First-principles data

* (100) TiCoAl surface (Cmcm), 7.7 Å thin film: MS-PBEl (remark: doubtful: it includes the strain energy of another functional's geometry) surface energy per unit area 2.2 J/m^2
* GaAlO$_{3}$ (Cm), lead replacing gallium (PbGa) (site 2 of 3), 1/9 substitution: r²SCAN calculated largest eigenvalue gap in the neighborhood of the Fermi level 1.733 eV, calculated energy of the lowest unoccupied state relative to the highest occupied state 0.203 eV [experiment: GaAlO3 (alloy, R-3c): band gap = 6.45 eV (film, XPS energy-loss onset)]
* La$_{3}$Bi$_{2}$Te (Immm), neutral interstitial tellurium ($\mathrm{Te_{i}}$), 30-atom supercell, elemental reference states: r2SCAN+SOC (remark: doubtful: it includes the strain energy of another functional's geometry) energy of formation 1.4 eV
* (110) Sr$_{2}$MgBi$_{2}$ surface (Cmc2$_{1}$), 18.8 Å thin film: r²SCAN ionisation energy 3.1 eV
* Cu$_{2}$HgSiSe$_{2}$Te$_{2}$ (Fmm2), neutral silicon vacancy (VSi), 32-atom supercell: HSE06 calculated largest eigenvalue gap in the neighborhood of the Fermi level 0.409 eV, calculated energy of the lowest unoccupied state relative to the highest occupied state 0.000 eV
* (100) BaAuAl$_{2}$Ge surface (I4mm), 11.1 Å thin film: SOGGA work function Φ 3.4 eV
* ordered InAs$_{0.4}$Sb$_{0.6}$ (C2/m), neutral antimony vacancy (VSb) (site 1 of 2), 30-atom supercell: PBEsol density of electronic states g(E) within roughly 0.4 eV on either side of the Fermi level 0.461 states/eV per atom
* Ba$_{6}$NiCu (P$\bar{3}$1c): r2SCAN+rVV10 density of electronic states g(E) within roughly 0.4 eV on either side of the Fermi level 0.928 states/eV per atom
* (110) Ru$_{2}$CoNi$_{2}$Al$_{5}$ surface (P4/mmm), 8.3 Å thin film: PBEsol calculated energy gap 0.0 eV
* GeSe$_{2}$ (Fdd2): GAM bulk modulus B 17 GPa
* ScRu2Ge2 (I4/mmm), Ga substituting for Ge, 25% Ga: PBEsol+DMFT largest persistent d-electron local moment in the paramagnet 0.080 μB, largest instantaneous d-shell magnetic moment 1.454 μB
* TaW$_{2}$S$_{4}$Se$_{2}$ (Cm), ultrathin sheet, 1-layer-thick film: r²SCAN density of electronic states g(E) within roughly 0.2 eV on either side of the Fermi level 0.324 states/eV per atom
* Bi3SbSe3Te3 (Cm), neutral F interstitial, 30-atom cell: HSE06+D3(BJ) (remark: doubtful) total magnetization of the cell 0.500 μB, largest atomic spin magnetic moment 0.088 μB
* Cs$_{3}$AlGa$_{2}$Bi$_{3}$H$_{3}$ (R3): HSE06 calculated energy gap 0.6 eV
* CoPt$_{3}$Ni$_{3}$, (010)-oriented film, roughly 7 angstroms thick, using the ordered phase's crystallographic axes, outermost platinum atoms replaced by ruthenium: r²SCAN magnetization M 0.9 μ_B/atom
* A15 V3Pd (Pm-3n), Ru substituting for Pd, 1 in 8: r2SCAN+SOC substitution energy E$_{sub}$ -0.8 eV
* Mg$_{2}$NbRh$_{4}$In (P4/mmm), gallium replacing indium (GaIn), 1/4 substitution: r²SCAN density of electronic states g(E) within roughly 0.4 eV on either side of the Fermi level 0.304 states/eV per atom
* (11$\bar{2}$0) Sc$_{4}$GaAlN$_{2}$ surface (P$\bar{6}$m2), 8.0 Å thin film: HSE06 (remark: doubtful: it includes the strain energy of another functional's geometry) surface energy per unit area 1.6 J/m^2
* Cs2K2HgSb2 (R-3m), (11-20) surface, 6.1 Å film: PBEsol electron affinity 1.6 eV
* In2Ga3AsSb4 (Imm2), (010) surface, 6.6 Å film: r2SCAN+D4 ionisation energy 4.6 eV
* K$_{2}$NbSnO$_{6}$ (Fm$\bar{3}$m): HSE06 density of electronic states g(E) within roughly 0.4 eV on either side of the Fermi level 0.403 states/eV per atom
* Rb2PdI6 (Fm-3m): HSE06 calculated min. direct gap 0.598 eV
* V$_{4}$Ni$_{3}$ (P6/mmm): r2SCAN+rVV10 density of electronic states g(E) within roughly 0.4 eV on either side of the Fermi level 1.017 states/eV per atom
* LiSbO$_{3}$ (R$\bar{3}$c): LDA calculated energy gap 2.3 eV